Simulation summary

Calculations on ordered CdS₀.₅Se₀.₅ (P4/mmm, tetragonal) (at a pressure of 4 GPa) with PBE+D3 yield an atomic volume of 20.6 Å³/atom.
With PBE, we obtain for ZrSiS (P4/nmm) (+1.2% biaxial strain in the (001) plane) an atomic volume of 17.4 Å³/atom. Experiment gives unstrained ZrSiS (P4/nmm) a volume of 16.95 Å³/atom (diffraction).
With PBE+U, we obtain for intermetallic MgEu₄Ni (F4̄3m, cubic) an atomic volume of 33.5 Å³/atom.
Calculations on intermetallic MoFe₂Al (Fm3̄m, cubic) with r2SCAN (remark: doubtful: the cell isn't fully relaxed) yield an atomic volume of 12.3 Å³/atom.
Calculations on Ba2ZrGeO6 (Amm2) with PBEsol yield an atomic volume of 13.5 Å³/atom.
With PBEsol, we obtain for PtNiGe (P63/mmc) (at 10 GPa) an atomic volume of 12.7 Å³/atom.
With GFN1-xTB (tight binding), we obtain for Ge₅Si₆C₅ (Cm, monoclinic) (at a pressure of 12 GPa) an atomic volume of 14.0 Å³/atom.
Calculations on La₂PtAlGe₂ (lanthanum platinum aluminum germanide) (Imm2, orthorhombic) with PET-OMAD-S (machine-learned potential) yield an atomic volume of 22.8 Å³/atom.
Calculations on PbSi₃C (C2/m, monoclinic) (at a pressure of 4 GPa) with rev-vdW-DF2 yield an atomic volume of 17.4 Å³/atom.
With PBE+D4, we obtain for SrCu2O2 (I41/amd) (+1% biaxial strain in the (110) plane) an atomic volume of 15.0 Å³/atom.
Calculations on Ga₃Sb₂As (P3m1, trigonal) ((0001)-plane biaxial strain: +0.75%) with MACE-MPA-0 (machine-learned potential) yield an atomic volume of 28.1 Å³/atom.
Calculations on Sr (Im3̄m, cubic) ((001)-plane biaxial strain: +1.6%) with PET-MAD-S 1.6 (machine-learned potential) yield an atomic volume of 56.0 Å³/atom. In experiments on unstrained Sr (Fm-3m), the volume is 56.32 Å³/atom (diffraction).
Calculations on VCo₂NiSi₂ (vanadium cobalt nickel silicide) (P2₁/m, monoclinic) with PET-OMat-S (machine-learned potential) yield an atomic volume of 11.5 Å³/atom.
With PBE, we obtain for WGe₃O₈ (C2, monoclinic) an atomic volume of 17.7 Å³/atom.
Calculations on Sr₂BiNbO₆ (strontium bismuth niobium oxide) (P4/mmm, tetragonal) with MACE-MPA-0 (machine-learned potential) yield an atomic volume of 15.6 Å³/atom.
Calculations on TiSSe (P3m1, trigonal) with vdW-DF-cx yield an atomic volume of 19.7 Å³/atom.